Simulation summary

r²SCAN+U predicts that Li5Co2F12 (space group P312) (remark: the magnetic order is undecided) has a magnetic moment of 0.00 μB per atom.

r²SCAN+U gives trigonal La₂U₂O₉ (space group P3̄m1) a magnetic moment of 0.00 μB per atom.

PBE predicts that tetragonal Cr₈NiZn (space group P4mm) (spin-unpolarized) has a shear modulus of 89 GPa and a Young's modulus of 235 GPa.

r²SCAN+D4 predicts that Lu(OH)3 (space group Pm) has an energy cost of exfoliation per unit area (ΔE_exf) of 47.0 meV/Å².

r²SCAN+rVV10 gives orthorhombic LaLuS₃ (space group Cmcm) a density ρ of 5.83 g/cm³, an energy relative to competing phases of -18 meV atom⁻¹ and an E_coh of 6.08 eV atom⁻¹.

r2SCAN predicts that monoclinic Sr₂Fe₄O₇N (space group Cc) has a formation energy of -1.86 eV atom⁻¹.

PBE predicts that hexagonal SnNb₃S₆ (space group P6₃22) has a formation energy of -1.07 eV atom⁻¹.

r²SCAN+rVV10 gives monoclinic AgAuF₆ (space group P2₁/c) a formation energy of -1.20 eV atom⁻¹.

r2SCAN predicts that tetragonal Na₂Li₂Si₃O₈ (space group I4̄) has an electronic part of the relative permittivity at the r²SCAN level of 2.45.

r²SCAN+rVV10 gives rhombohedral TlLuS₂ (space group R3̄m) a density ρ of 7.49 g/cm³, an energy relative to competing phases of -44 meV atom⁻¹ and an E_coh of 4.96 eV atom⁻¹.

r2SCAN gives orthorhombic PbTiSiO₅ (space group Fmmm) a formation energy of -2.66 eV atom⁻¹.

r2SCAN gives cubic Ca₇Mg (space group Im3̄m) a formation energy of 0.03 eV atom⁻¹.

PBE gives KLuS2 (space group R-3m) a density ρ of 4.60 g/cm³, an energy relative to competing phases of -186 meV atom⁻¹ and an E_coh of 4.65 eV atom⁻¹.

r²SCAN+U predicts that Li3Cr2O5 (space group P-1) has a formation energy of -2.30 eV atom⁻¹.

r2SCAN gives hexagonal Ti₂Ni₃Si (space group P6₃/mmc) a shear modulus of 107 GPa and a Young's modulus of 272 GPa.

r2SCAN predicts that NiCrS2 (space group P-3m1) has a density ρ of 5.00 g/cm³, an energy relative to competing phases of 65 meV atom⁻¹, an E_coh of 4.24 eV atom⁻¹ and a total DOS at the Fermi energy of 0.30 per eV per atom.

PBEsol+DMFT at 600 K, paramagnetic gives monoclinic LiNiO₂ (space group P2₁/c) (double counting: following, kelvin: 600) a paramagnetic DFT+DMFT gap of 0.0 eV, a max. long-lived local moment m_z (DMFT, PM phase) of 1.0 μB and a largest DMFT instantaneous local moment m_inst along the spin quantisation axis of 1.36 μB. In experiments on LiNiO2 (R-3m), the band gap is 0.4 eV (powder).

HSE06 gives alpha-Zr₂N₂S a magnetic moment of 0.00 μB per atom.

r2SCAN predicts that hexagonal YMnCo₄ (space group P6₃/mmc) has a formation energy of -0.13 eV atom⁻¹.

r2SCAN gives monoclinic Li₂Mn₂Hg₁₃O₃ (space group Cm) a density ρ of 11.44 g/cm³, an E_coh of 1.87 eV atom⁻¹ and a total DOS at the Fermi energy of 0.24 per eV per atom.

r2SCAN gives monoclinic LiAl(SO₄)₂ (space group C2) an atomic volume of 13.6 Å³ per atom.

r²SCAN+U+rVV10 gives rhombohedral BiFeO₃ a maximum magnetic moment on an individual atom of 3.89 μB, a spontaneous magnetization of 0.00 T and an energy change from FM to the most stable non-FM ordering of -218 meV per magnetic atom. Measurements on it find an ordered moment of 3.8 μB (for Fe, approximate). Measurements on BiFeO3 (R3c) find a saturation magnetisation of 0.0013 T (298 K, approximate, epitaxial film of an antiferromagnet).

PBE gives tetragonal CoCrO₄ (space group I4̄) an atomic volume of 21.2 Å³ per atom. In the lab, CoCrO4 (Cmcm) shows a volume of 11.92 Å³/atom (diffraction).

PBE predicts that monoclinic Fe₂Hf₃Ta₂O₁₃ (space group Cm) has an energy relative to competing phases of 77 meV atom⁻¹ and an E_coh of 6.99 eV atom⁻¹.